Computed values

trigonal CsAu3Se2 (cesium gold selenide) (space group P-3m1, no. 164), biaxially strained by -0.75% in the (10-10) plane; PBEsol (remark: without LO-TO splitting); maximum zone-center phonon frequency (no LO-TO splitting): 245 cm-1
hexagonal CuH (copper hydride) (space group P63mc, no. 186); PBEsol; a-axis length: 2.820 angstrom; length of lattice vector c: 4.484 angstrom; ρ: 6.942 g/cc; nearest-neighbor distance averaged over all atoms: 1.711 angstrom [experiment: a = 2.893, c = 4.614 Å (wurtzite), density = 6.39 g/cm³ (wurtzite)]
cubic ordered In0.75Ga0.25Sb (space group P-43m, no. 215); PET-OMat-S (machine-learned potential); lowest ω_opt(Γ) (< 0 if imaginary): 31.02 cm-1
orthorhombic CoNiF4 (cobalt nickel fluoride) (space group Cmmm, no. 65); PBEsol+U; maximum atom-resolved spin moment: 2.741 Bohr magnetons
rhombohedral La4HfTi3O14 (lanthanum hafnium titanium oxide) (space group R-3m, no. 166), -3.6% biaxial strain parallel to (0001), zero out-of-plane strain; PBE; directionally averaged hole effective mass (harmonic mean): 0.660 m₀; elastic strain energy: 50.38 meV atom⁻¹; mean in-plane normal stress in the tension-positive convention: -17.83 GPa
cubic MgF2 (magnesium fluoride) (space group Pa-3, no. 205); PBE; cell volume per atom: 10 A^3/atom [experiment: MgF2 (P42/mnm): volume = 10.87 Å³/atom (diffraction)]
monoclinic NiSc3B2C2 (space group C2/m, no. 12); PBE; formation energy per atom: -0.4 eV/atom
cubic AgTaO3 (silver tantalum oxide) (space group Pm-3m, no. 221), biaxially strained by -1% in the (001) plane; r2SCAN; elastic strain energy: 4.598 meV atom⁻¹; mean in-plane normal stress in the tension-positive convention: -5.529 GPa
zinc-blende AlP (space group F-43m), +2.4% uniaxial strain along [110]; r2SCAN; directionally averaged hole effective mass (harmonic mean): 0.362 m₀; elastic strain energy: 4.836 meV atom⁻¹; axial stress under uniaxial loading (tensile positive): 3.116 GPa
tetragonal TaVSe5 (tantalum vanadium selenide) (space group I4mm, no. 107); PBEsol; formation energy per atom: -0.2 eV/atom
MoPtSe3Te, 2D sheet; PBEsol (remark: doubtful); ionisation energy: 5.4 eV
tetragonal La-Ir-In compound La2IrIn8 (space group P4/mmm, no. 123), biaxially strained by +1.2% in the (001) plane; CHGNet 0.3.0 (machine-learned potential); elastic strain energy: 0.659 meV atom⁻¹; mean in-plane normal stress in the tension-positive convention: 0.337 GPa
hexagonal ordered Sn0.5Ge0.5 (space group P63mc, no. 186); PBE; Hill-averaged shear modulus GH: 28.67 GPa; Young's modulus E in the Hill approximation: 71.39 GPa; structural energy difference relative to the Pmma form: -14.13 meV atom⁻¹; ν (Hill average): 0.245; empirical-model Hv: 4.330 GPa; aggregate compressional wave velocity VP: 3.993 km/s
cubic SrCd3O4 (strontium cadmium oxide) (space group Pm-3m, no. 221), lattice parameters set to SrEu3O4 values; PET-OMat-S (machine-learned potential); bulk modulus B0: 56 GPa
tetragonal NaAsTe2 (space group P4/mbm, no. 127); PBEsol; cell volume per atom: 27 A^3/atom
hexagonal ordered In0.75Al0.25 (space group P-6m2, no. 187); SCAN (remark: doubtful); mean magnitude of the group velocity on the Fermi surface: 10.56 10⁵ m/s
tetragonal Ca2MnCoO6 (calcium manganese cobalt oxide) (space group P4/mmm, no. 123); PET-OMat-S (machine-learned potential) (remark: without LO-TO splitting); maximum zone-center phonon frequency (no LO-TO splitting): 601 cm-1
cubic WO3 (tungsten oxide) (space group Pm-3m, no. 221); RPBE; Hill-averaged shear modulus GH: 126.4 GPa; Young's modulus E in the Hill approximation: 320.0 GPa; stiffness matrix element C11: 600.6 GPa; stiffness matrix element C12: 40.54 GPa; stiffness matrix element C44: 69.38 GPa
MnSiSb2 (space group P3m1), +1.5% biaxial strain in the (0001) plane; PBEsol; magnetic moment: 0.9 μB/atom
NiSBr, 2D sheet; rev-vdW-DF2; electron work function: 5.5 eV
tetragonal Ti-Ta-Nb-Co compound Ti2Ta2NbCo5 (space group P4/mmm, no. 123); PBEsol; cell volume per atom: 13 A^3/atom
orthorhombic AlBN2 (space group Pmmn, no. 59); r2SCAN (remark: doubtful: it includes the strain energy of another functional's geometry); formation energy per atom: -1.0 eV/atom
orthorhombic RuCo2PdSi8 (ruthenium cobalt palladium silicide) (space group Pmmm, no. 47); PET-OMat-S (machine-learned potential); cell volume per atom: 14 A^3/atom
orthorhombic TlAg2I3 (thallium silver iodide) (space group Cmcm, no. 63); PBEsol; ρ: 6.361 g/cc; nearest-neighbor distance averaged over all atoms: 2.927 angstrom; a-axis length: 10.51 angstrom; b lattice parameter: 14.16 angstrom; length of lattice vector c: 5.616 angstrom; avg. NN distance at the Tl site (8 neighbors): 3.641 angstrom